First-principles data

D03 PrMg3
functional: r²SCAN+rVV10
volume: 25.4 Å³ per atom
measured: volume 25.48 Å³/atom (diffraction)

BaSb (P-6m2, no. 187)
functional: r²SCAN+rVV10
volume: 42.7 Å³ per atom